DFT results

w-BN, P = 2.5 GPa
functional: PBEsol
hole mass (harmonic mean over directions): 0.694 m_e
shear modulus (Hill average): 393.3 GPa
Young's modulus (Hill average): 885.7 GPa
elastic constant C11: 964.9 GPa
elastic constant C12: 146.3 GPa
measured: BN (cubic, F-43m) at ambient pressure: shear modulus = 405 GPa (polycrystal, 298 K); BN (phase not stated) at ambient pressure: Young's modulus = 83 GPa (ceramic, hot pressed, about 5% porosity)

ordered Ga$_{0.5}$Al$_{0.5}$P (P$\bar{4}$m2), +1% biaxial strain parallel to (001)
functional: LDA+SOC
hole mass (harmonic mean over directions): 0.291 m_e

HfSiC$_2$ (P3m1), +1.6% biaxial strain parallel to (0001)
functional: PBE
remark: doubtful
hole mass (harmonic mean over directions): 3.244 m_e

NaSbF$_6$ (Fm$\bar{3}$m)
functional: LDA
remark: doubtful
hole mass (harmonic mean over directions): 4.226 m_e

zinc-blende BP, under uniaxial strain of +0.8% in the [001] direction
functional: LDA
hole mass (harmonic mean over directions): 0.285 m_e
energy relative to the unstrained cell: 0.688 meV/atom
uniaxial stress, positive in tension: 2.615 GPa

wurtzite ZnS (P63mc), +1% biaxial strain in the (0001) plane
functional: PBEsol
hole mass (harmonic mean over directions): 0.398 m_e
energy relative to the unstrained cell: 1.499 meV/atom
mean in-plane stress, positive in tension: 1.536 GPa
measured: unstrained ZnS (P63mc): hole mass = 1.4 m_e (along c, top)

BAlP2 (P-4m2)
functional: GLLB-SC
hole mass (harmonic mean over directions): 0.343 m_e

rock-salt LiCl, +1.2% biaxial strain parallel to (001)
functional: PBE
remark: doubtful
hole mass (harmonic mean over directions): 1.191 m_e

Li$_3$Sb (lithium antimonide) (Fm$\bar{3}$m), +3.6% shear deformation between [001] and [110]
functional: LDA (VWN)
hole mass (harmonic mean over directions): 0.284 m_e

NaSrSb (P-62m)
functional: rev-vdW-DF2
hole mass (harmonic mean over directions): 0.242 m_e

zinc-blende CdS, -1.2% biaxial strain parallel to (001)
functional: WC
hole mass (harmonic mean over directions): 0.265 m_e
energy relative to the unstrained cell: 1.104 meV/atom
mean in-plane stress, positive in tension: -0.591 GPa
measured: unstrained CdS (wurtzite, zincblende): hole mass = 0.8 m_e (300 K)

CdTe (cadmium telluride), +2.4% biaxial strain parallel to (001)
functional: PBEsol
hole mass (harmonic mean over directions): 0.114 m_e
shear modulus (Hill average): 14.08 GPa
Young's modulus (Hill average): 37.68 GPa
energy relative to the unstrained cell: 4.664 meV/atom
mean in-plane stress, positive in tension: 0.909 GPa
measured: unstrained CdTe (F-43m): shear modulus = 14 GPa (polycrystal, 298 K); unstrained CdTe (zincblende, F-43m): hole mass = 0.63 m_e (300 K), Young's modulus = 37 GPa

CaCN$_2$ (R$\bar{3}$m), P = 8 GPa
functional: PBEsol
hole mass (harmonic mean over directions): 0.747 m_e
elastic constant C11: 132.2 GPa
elastic constant C12: 70.14 GPa
elastic constant C13: 94.87 GPa
elastic constant C33: 279.9 GPa

ordered Na$_{0.5}$Li$_{2.5}$Sb (P3m1)
functional: BLYP+D3(BJ)
hole mass (harmonic mean over directions): 0.522 m_e
energy of mixing from Na3Sb and Li3Sb in the P63/mmc structure: 20.34 meV/atom

GeSiC2 (P-4m2)
functional: PBEsol
hole mass (harmonic mean over directions): 0.419 m_e
shear modulus (Hill average): 167.3 GPa
Young's modulus (Hill average): 394.2 GPa
elastic constant C11: 461.1 GPa
elastic constant C12: 26.76 GPa

BaSe3 (P-421m)
functional: SCAN
hole mass (harmonic mean over directions): 0.959 m_e

BInN$_2$ (I$\bar{4}$2d)
functional: r²SCAN
remark: doubtful
hole mass (harmonic mean over directions): 0.485 m_e

zinc-blende InP (F-43m), at 8 GPa
functional: SCAN
hole mass (harmonic mean over directions): 0.199 m_e
measured: InP (F-43m) at ambient pressure: hole mass = 0.64 m_e

LiAg$_3$Cl$_4$ (lithium silver chloride) (Pm$\bar{3}$m)
functional: PBE
hole mass (harmonic mean over directions): 0.794 m_e
energy of mixing from AgCl and LiCl in the Fm-3m structure: 19.85 meV/atom

NaTaN$_2$ (sodium tantalum nitride) (R$\bar{3}$m)
functional: LDA
hole mass (harmonic mean over directions): 0.340 m_e

NaNGeO (R3m)
functional: revPBE
hole mass (harmonic mean over directions): 1.635 m_e

wurtzite GaP (P63mc)
functional: PBE
hole mass (harmonic mean over directions): 0.266 m_e
measured: GaP (F-43m): hole mass = 0.67 m_e (300 K)

anatase TiO$_2$ (I4$_1$/amd)
functional: LDA
hole mass (harmonic mean over directions): 1.336 m_e
measured: hole mass = 0.8 m_e (anatase)

CaZn2As2 (P-3m1), at 2 GPa
functional: r²SCAN
hole mass (harmonic mean over directions): 0.184 m_e

antifluorite Rb2Se (Fm-3m), +1.2% biaxial strain in the (001) plane
functional: PBE
remark: doubtful
hole mass (harmonic mean over directions): 2.604 m_e

CaMg$_2$Sb$_2$ (calcium magnesium antimonide) (P$\bar{3}$m1), -1% biaxial strain parallel to (0001)
functional: PBEsol
hole mass (harmonic mean over directions): 0.217 m_e
energy relative to the unstrained cell: 1.765 meV/atom
mean in-plane stress, positive in tension: -1.009 GPa

half-Heusler NiTiSi
functional: LDA
hole mass (harmonic mean over directions): 1.154 m_e

CaC2-type BaO$_2$, P = 7.5 GPa
functional: PBE+D3(BJ)
hole mass (harmonic mean over directions): 2.767 m_e

AlAs (aluminum arsenide), under uniaxial strain of -0.5% in the [001] direction
functional: r²SCAN
hole mass (harmonic mean over directions): 0.268 m_e
energy relative to the unstrained cell: 0.151 meV/atom
uniaxial stress, positive in tension: -0.404 GPa

anti-CdCl2-type Cs2O (R-3m), at 4.5 GPa
functional: PBEsol
hole mass (harmonic mean over directions): 1.121 m_e
shear modulus (Hill average): 11.98 GPa
Young's modulus (Hill average): 32.58 GPa
elastic constant C11: 50.59 GPa
elastic constant C12: 29.38 GPa

rock-salt CsF
functional: PBEsol
hole mass (harmonic mean over directions): 1.812 m_e
shear modulus (Hill average): 10.95 GPa
Young's modulus (Hill average): 28.79 GPa
elastic constant C11: 50.34 GPa
elastic constant C12: 13.74 GPa
measured: shear modulus = 9.61 GPa (NaCl structure, polycrystal, 298 K, Voigt-Reuss-Hill average of single-crystal constants, from single-crystal elastic constants), Young's modulus = 25.41 GPa (NaCl structure, polycrystal, 298 K, Voigt-Reuss-Hill average of single-crystal constants, from single-crystal elastic constants), C11 = 44.06 GPa (NaCl structure, single crystal, 298 K, adiabatic, ultrasonic), C12 = 13.8 GPa (NaCl structure, single crystal, 298 K, adiabatic, ultrasonic)

wurtzite ZnO (P63mc), at 4 GPa
functional: GLLB-SC
hole mass (harmonic mean over directions): 0.751 m_e
measured: ZnO (wurtzite, P63mc) at ambient pressure: hole mass = 0.59 m_e